Calculated properties

1. Si$_3$Ge$_2$Sn (P3m1, trigonal), (11-20) surface, film thickness: 8.1 Å, termination: H: HSE06 calculated band gap 1.83 eV
2. MnFeP2 (Pmn21), (010) surface, 15.5 Å film: r²SCAN calculated band gap 0.00 eV
3. ordered Ge$_{0.5}$Si$_{0.5}$O$_2$ (I4$_1$md, tetragonal), (110) surface, 4.3 Å thick layer: HSE06 calculated band gap 5.01 eV
4. ilmenite-type MgGeO$_3$ (R-3, rhombohedral), (0001) surface, 18.3 Å thick layer: LDA calculated band gap 3.73 eV; vs measured: bulk MgGeO3 (Pbca): optical gap = 5.68 eV (polycrystal, 295 K, diffuse reflectance)
5. 1T-HfSe$_2$ (P-3m1, trigonal), freestanding sheet, 3L: PBE0@PBE calculated band gap 1.80 eV; vs measured: bulk HfSe2 (P-3m1): band gap = 1.13 eV
6. ordered Sn$_{0.5}$Ge$_{0.5}$ (P3m1, trigonal), (11-20) surface, film thickness: 6.5 Å, termination: H: PBE calculated band gap 1.07 eV
7. Sc$_2$AlIn$_3$N$_6$ (scandium aluminum indium nitride) (C2/m, monoclinic), (010) surface, 14.3 Å thick layer: LDA calculated band gap 0.62 eV
8. Mo-Pb compound MoPb$_2$ (P6$_2$22, hexagonal), (0001) surface, 12.6 Å thick layer: PBEsol calculated band gap 0.00 eV
9. NaAlO2 (Pna21), (010) surface, 3.5 Å film: HSE06@PBE calculated band gap 4.19 eV
10. Sr$_2$InPO$_6$ (Fm-3m, cubic), (110) surface, 5.4 Å thick layer: PBEsol calculated band gap 1.96 eV
11. InTe, sheet: HSE03 calculated band gap 1.95 eV
12. Ni, thin film exposing the (110) face, ca. 7 Å thick, outermost nickel exchanged for platinum: WC calculated band gap 0.00 eV
13. Sn4SSe7 (Pm): PBE+D3(BJ) calculated band gap 0.44 eV
14. wolframite InNbO$_4$, (001) surface, 7.8 Å thick layer: PW91 calculated band gap 2.28 eV
15. AlSb (F-43m), (110) surface, 4.4 Å film: HSE06 calculated band gap 2.08 eV; vs measured: bulk AlSb (F-43m): band gap = 1.6 eV (300 K)
16. TaSiAs (P4/nmm, tetragonal): rVV10 calculated band gap 0.00 eV